DFT results

[GFN1-xTB (tight binding)] Ga3Al3P5As (P3m1), +1% biaxial strain in the (0001) plane: mean atomic volume = 22.4 Å^3/atom
[LDA] ReSSe (P-1, #2): calculated smallest valence-to-conduction band gap at the same k-point = 1.155 eV; vs lab value: ReSSe (alloy, P-1): optical gap 1.39 eV (exciton peak in optical absorption)
[GGA-PBE] AgAl2Ni (R3m, #160), +3% (0001) biaxial strain: perpendicular strain ε⊥ along the (0001) normal = -2.084 %
[r2SCAN+rVV10] AuO2 (Fmmm, #69): mean atomic volume = 15.6 Å^3/atom
[r²SCAN] Bi2MnTe4 (R-3m, #166): largest on-site spin moment = 4.364 Bohr magnetons; vs lab value: ordered moment 4.04 μB (for Mn, 10 K, neutron powder diffraction)
[PET-OMat-S (machine-learned potential)] AsBInSb (Pmm2, #25): mean atomic volume = 23.3 Å^3/atom
[revPBE+D3(BJ)] Ba2SbI (P4/mmm), +2.4% biaxial strain in the (001) plane: min. optical phonon freq. at Γ (imag. as negative) = 32.80 cm⁻¹
[GGA-PBE] NiRuSi2 (P4/mmm, #123), under 1.5 GPa: mean atomic volume = 11.9 Å^3/atom
[SevenNet-0 (machine-learned potential)] CoMoNiSi6 (P3m1, #156): bulk modulus = 174 GPa
[PBEsol+SOC] AlInN3Y (P3m1, #156): orientationally averaged effective hole mass (harmonic average) = 0.710 m₀
[GGA-PBE] Al2SSe, two-dimensional crystal (remark: doubtful): ionisation energy = 6.04 eV
[HSE06@PBE] Pb2Se4Si (P21/c, #14), +1.5% equibiaxial strain in (001), other strain components zero: calculated band gap Eg = 2.20 eV
[GGA-PBEsol] Cd4SSeTe2 (P2/m, #10): average Cd-site bond length (6 nearest neighbors) = 2.885 Å
[rigid-ion Morse (force field)] BaO9Sr2Ti3 (P-3m1, #164): shear modulus (VRH average) = 92.46 GPa, E_Hill = 234.0 GPa, elastic modulus C11 = 313.5 GPa, elastic modulus C12 = 104.8 GPa, elastic modulus C13 = 81.66 GPa, elastic modulus C33 = 334.9 GPa
[PBE+U] GdTeO3F (P-1): formation energy = -2.88 eV/atom
[GGA-PBEsol] AsGa3In4P6 (R3m, #160): length of lattice vector a = 4.041 Å, c = 69.71 Å, crystallographic density Dx = 4.696 g cm⁻³, average nearest-neighbor distance = 2.447 Å